According to PBE+D3(BJ), W4S7Te (space group P3m1) (+1.5% uniaxial strain along [11-20]) has a theoretical electronic band gap of 0.23 eV. At the PET-OMAD-S (machine-learned potential) level, Ag (+2.4% uniaxial deformation along [110]) shows an atomic volume of 16.7 A^3/atom. Experimentally, unstrained Ag (Fm-3m) has a volume of 17.06 Å³/atom (diffraction). According to DFT-PBEsol, ordered Mg0.25Zn0.75S (space group P3m1, trigonal) (+1.5% biaxial strain parallel to (0001), zero out-of-plane strain) (remark: without LO-TO splitting) has a highest Γ-point phonon frequency of 375 cm⁻¹. According to DFT-PBE, a sheet of MoSTe (on the lattice of HfSTe) (remark: doubtful) has a work function of 4.84 eV. At the DFT-PBE level, Sr2IrNiO6 (space group I4/m, tetragonal) shows a magnetic moment of 0.49 Bohr magnetons per atom. According to PBEsol+D3, MgF2 (space group P-3m1, trigonal) has a theoretical electronic band gap of 6.48 eV. In experiments on MgF2 (P42/mnm), the optical gap is 11.8 eV (single crystal, approximate one-photon absorption edge). At the DFT-PBEsol level, ordered Hf0.75Ti0.25O2 (space group Immm, orthorhombic) (+3% uniaxial deformation along [100]) (remark: doubtful) shows a conduction-band effective mass of 1.57 m_0. At the DFT-PBE level, Fe2CoAu (space group P4/mmm) shows a cell parameter a of 3.082 Å, a theoretical density of 11.44 g/cc, a minimum first-shell distance around Au of 2.711 Å and a distance from gold to the furthest atom in its first coordination sphere of 3.082 Å.